Calculated properties

Task: estimate the r²SCAN+rVV10 result for the YNa5O4(1 0 1) surface [Pmmn].
Answer: ionization potential (semilocal DFT) 3.83 eV and semi-local DFT electron affinity (EA) 0.94 eV

Q: What does r2SCAN give for the C15 Mo2Zr(3 3 1) surface?
A: The work function Φ is 3.67 eV.

Q: What does r2SCAN give for AlHf [Pnma]?
A: The modulus of elasticity in shear is 58 GPa and the Young's modulus is 149 GPa.

Task: estimate the r2SCAN result for Ga2CoGd [Cmcm] (remark: the magnetic order is undecided).
Answer: total magnetic moment per atom 1.82 Bohr magnetons per atom

Q: What does r2SCAN give for In5Rh6Mn [Cmmm]?
A: The rms Fermi velocity is 5.65 10⁵ m/s, the Drude plasma frequency for E ∥ a is 4.15 eV, the plasma frequency ωp along b is 2.28 eV and the ωp,c is 2.79 eV.

Task: estimate the r2SCAN result for CuHf4N2 [Cmcm].
Answer: volumetric mass density 13.06 g/cc, energy relative to competing phases -7 meV per atom, atomisation energy per atom 6.79 eV/atom and N(EF) 0.36 per eV per atom

Task: estimate the r²SCAN+rVV10 result for hexagonal lanthanum sesquioxide.
Answer: V/N 16.2 Å3/atom
In experiments on La2O3 (Ia-3), the volume is 18.62 Å³/atom (diffraction).

Task: estimate the r²SCAN+rVV10 result for Rh3Pd2 [R-3m].
Answer: V/N 14.0 Å3/atom

Q: What does r2SCAN give for the NiWB(2 1 0) surface [Pnma]?
A: The molecular H2O adsorption energy (DFT, r2SCAN) is -1.04 eV.

Q: What does RPBE give for the GaZr4N2(0001) surface [P63/mmc] (remark: on (0001), nearest to Zr)?
A: The dissociative adsorption barrier of gas-phase N2 (RPBE) is 0.01 eV.

Task: estimate the r2SCAN result for MgZr8 [Cmcm].
Answer: V/N 23.3 Å3/atom

Task: estimate the r2SCAN result for the (30-1) surface of Sc2Zr3N4 [C2/m].
Answer: work function Φ 2.65 eV